In experiments on AuZn (Pm-3m), the volume is 16.23 Å³/atom (diffraction). At the HSEsol level, AuZn in P4/nmm shows an average volume per atom of 15.7 A^3/atom. At the r2SCAN+rVV10 level, Te$_2$O$_2$I$_7$Br in P1 shows an average volume per atom of 37.5 A^3/atom. According to r2SCAN meta-GGA, HfSnO4 in Cmmm (-2.25% biaxial strain in the (100) plane) has an average volume per atom of 11.9 A^3/atom. According to GGA-PBEsol, Hf$_4$Co in I4/m (at 6 GPa) has an average volume per atom of 18.0 A^3/atom. According to MACE-MPA-0+D3(BJ) (machine-learned potential), AcZn$_2$VN$_4$ in I-42m (-2% uniaxial strain along [001]) has an average volume per atom of 12.8 A^3/atom. At the GGA-PBEsol level, VP2 in C2/m (+0.8% uniaxial strain along [001]) shows an average volume per atom of 13.3 A^3/atom. According to GGA-PBEsol, Al3BP3As in Pmm2 has an average volume per atom of 18.5 A^3/atom. According to SG4, RbCaSbI6 in P312 (+1.5% biaxial strain in the (0001) plane) has an average volume per atom of 49.1 A^3/atom. According to r2SCAN meta-GGA, CuIn$_2$PSe$_2$ in I-4m2 has an average volume per atom of 25.0 A^3/atom. At the GGA-PBEsol level, KRuF$_6$ in P312 shows an average volume per atom of 19.1 A^3/atom. At the HISS level, MgCuZn in Pm shows an average volume per atom of 15.3 A^3/atom. At the MACE-MPA-0 (machine-learned potential) level, OsInO$_4$ in P2$_1$/c shows an average volume per atom of 12.2 A^3/atom. According to Stillinger-Weber (force field), Zn6STe5 in C222 has an average volume per atom of 26.8 A^3/atom. At the BEEF-vdW level, Cd$_2$Zn$_2$STe$_2$Se in Pm shows an average volume per atom of 29.3 A^3/atom. According to MACE-MPA-0 (machine-learned potential), ScCoFeGe$_2$ in I-4m2 (-0.75% biaxial strain in the (001) plane) has an average volume per atom of 14.8 A^3/atom. According to rev-vdW-DF2, Pb3HgSnTe5 in R3m has an average volume per atom of 34.1 A^3/atom. At the r2SCAN meta-GGA level, ordered Hf$_{0.5}$Zr$_{0.5}$O$_2$ in Pmn2$_1$ shows an average volume per atom of 10.0 A^3/atom. According to r2SCAN meta-GGA, Ga$_2$Al$_2$PAs$_3$ in R3m has an average volume per atom of 22.2 A^3/atom. According to GGA-PBEsol, BaTaN3 in Cmcm has an average volume per atom of 17.4 A^3/atom. At the LAK level, SrHOBr in P6$_3$mc shows an average volume per atom of 20.4 A^3/atom. According to GGA-PBEsol, Rb$_2$HfCl$_2$I$_4$ in C2/m (+0.5% uniaxial strain along [100]) has an average volume per atom of 36.8 A^3/atom. At the GGA-PBEsol level, Y$_2$TaVO$_8$ in I-4m2 shows an average volume per atom of 13.8 A^3/atom. According to GGA-PBEsol, Ti$_2$V$_3$Fe in R-3m has an average volume per atom of 13.7 A^3/atom. At the rigid-ion Morse (force field) level, BaMgO$_2$ in P4/mmm shows an average volume per atom of 16.5 A^3/atom.